Q: What does GGA-PBE give for TaW2Mo3N6 (P3m1) (+0.75% biaxial strain in the (11-20) plane)?
A: The mean atomic volume is 12.1 Å3/atom.

Q: What does GGA-PBE give for WC-type NbN (P-6m2) (-0.5% biaxial strain in the (0001) plane)?
A: The mean atomic volume is 10.8 Å3/atom.
In the lab, unstrained NbN (P-6m2) shows a volume of 10.44 Å³/atom (diffraction).

Q: What does PET-OMAD-S (machine-learned potential) give for Ni₈GeSi₇ (Cm) (-0.8% (001) biaxial strain)?
A: The mean atomic volume is 11.9 Å3/atom.

Q: What does LDA give for TiZrO₄ (P4̄m2) (at 5 gigapascals)?
A: The mean atomic volume is 9.8 Å3/atom.

Task: estimate the GGA-PBE result for omega-phase Ti (-1.6% (112̄0) biaxial strain).
Answer: mean atomic volume 16.8 Å3/atom
In experiments on unstrained Ti (P63/mmc), the volume is 17.64 Å³/atom (diffraction).

Q: What does PET-OMat-S+D3(BJ) (machine-learned potential) give for GaInAs₂ (P3m1) (+1.5% (112̄0) biaxial strain)?
A: The mean atomic volume is 26.3 Å3/atom.

Q: What does PET-OMat-S (machine-learned potential) give for TiHfN₂ (P4/mmm) (-0.5% (100) biaxial strain)?
A: The mean atomic volume is 10.7 Å3/atom.

Task: estimate the PBE+D3(BJ) result for Ga4NPAs2 (Pmm2).
Answer: mean atomic volume 21.3 Å3/atom

Task: estimate the MACE-MPA-0 (machine-learned potential) result for FeCdTe₂ (P4̄m2) (+3% (001) biaxial strain).
Answer: mean atomic volume 33.0 Å3/atom

Q: What does SevenNet-l3i5 (machine-learned potential) give for Li₄RbCsCl₆ (C2/m) (+1% (001) biaxial strain)?
A: The mean atomic volume is 25.0 Å3/atom.

Q: What does GGA-PBEsol give for Mn3Si (Fm-3m) (remark: doubtful)?
A: The mean atomic volume is 10.9 Å3/atom.
Experimentally, it has a volume of 11.71 Å³/atom (diffraction).

Q: What does GGA-PBEsol give for Hf₂SnSiO₈ (Immm)?
A: The mean atomic volume is 11.1 Å3/atom.